Formula & Symmetry & Case & Functional & Remark & Result & measured \\
\hline
Mg3Al2S6 & #146 & - & HSE & - & ΔEf -1.37 eV/atom & - \\
Co3Ni & #166 & biaxial ε∥ = +3%, (0001) plane & MEAM (force field) & - & cell volume per atom 11.4 Å^3/atom & - \\
Nb7Cr & #139 & - & HSE & - & ΔEf 0.19 eV/atom & - \\
NbAu2 & #191 & biaxial ε∥ = +2%, (0001) plane & HSE & doubtful & average vF 8.355 10⁵ m/s & - \\
A15 Cr3Pt & #223 & P = 2.5 GPa & GGA-PBEsol & - & calculated band gap 0.00 eV & - \\
CrFe3PtNi & #6 & - & MACE-MPA-0 (machine-learned potential) & - & cell volume per atom 12.5 Å^3/atom & - \\
Ba2CoOsO6 & #123 & ordered, space group P4/mmm, 33% unlike pairs & MVS & - & electronic DOS in a window of about ±0.4 eV centered on the Fermi energy 0.522 states/eV per atom; spin polarization near the Fermi level -35.83 %; largest local magnetic moment (spin contribution) 2.825 Bohr magnetons & - \\
NpCo2 & #227 & - & GGA-PBEsol & doubtful: the run may have ended in a false, metastable or unconverged electronic or spin state & electronic DOS in a window of about ±0.2 eV centered on the Fermi energy 2.342 states/eV per atom; largest local magnetic moment (spin contribution) 0.000 Bohr magnetons & ordered moment = 0.5 μB (powder, for Np, 5 K, polarized neutron diffraction at 60 kOe) \\
Mo2As3 & C2/m & +1% uniaxial strain along [001] & r²SCAN & - & calculated band gap 0.00 eV & - \\
A15 V3Pt & - & -3% strain along [111], no Poisson relaxation & DFT-LDA & - & electronic DOS in a window of about ±0.2 eV centered on the Fermi energy 1.396 states/eV per atom & - \\
WCoNi6 & Fmmm & - & PET-OMat-S (machine-learned potential) & without LO-TO splitting & maximum zone-center phonon frequency (no LO-TO splitting) 272 cm-1 & - \\
Sr2IrPt3In4 & #115 & - & PET-OMAD-S (machine-learned potential) & - & cell volume per atom 22.5 Å^3/atom & - \\
Ag2MgSnSe2Te2 & #5 & - & r²SCAN & - & mass density 5.281 g cm⁻³; avg. NN distance rNN 2.649 Å; cell parameter a 14.09 Å; cell length b 6.192 Å; c lattice constant 6.164 Å; conventional unit cell angle β 115.5 ° & - \\
ordered GaTa0.25Nb0.75O4 & #5 & uniaxial [001] strain of -2.4% & r²SCAN & - & energy relative to the unstrained structure 5.653 meV atom⁻¹; applied uniaxial stress (σ > 0 for tension) -6.878 GPa & - \\
RbZnInCl6 & #149 & - & optPBE-vdW & - & conduction-band effective mass 0.68 mₑ & - \\
TiTaNiCu2 & #129 & biaxial ε∥ = -2.4%, (110) plane & r2SCAN+rVV10 & - & electronic DOS in a window of about ±0.2 eV centered on the Fermi energy 0.522 states/eV per atom & - \\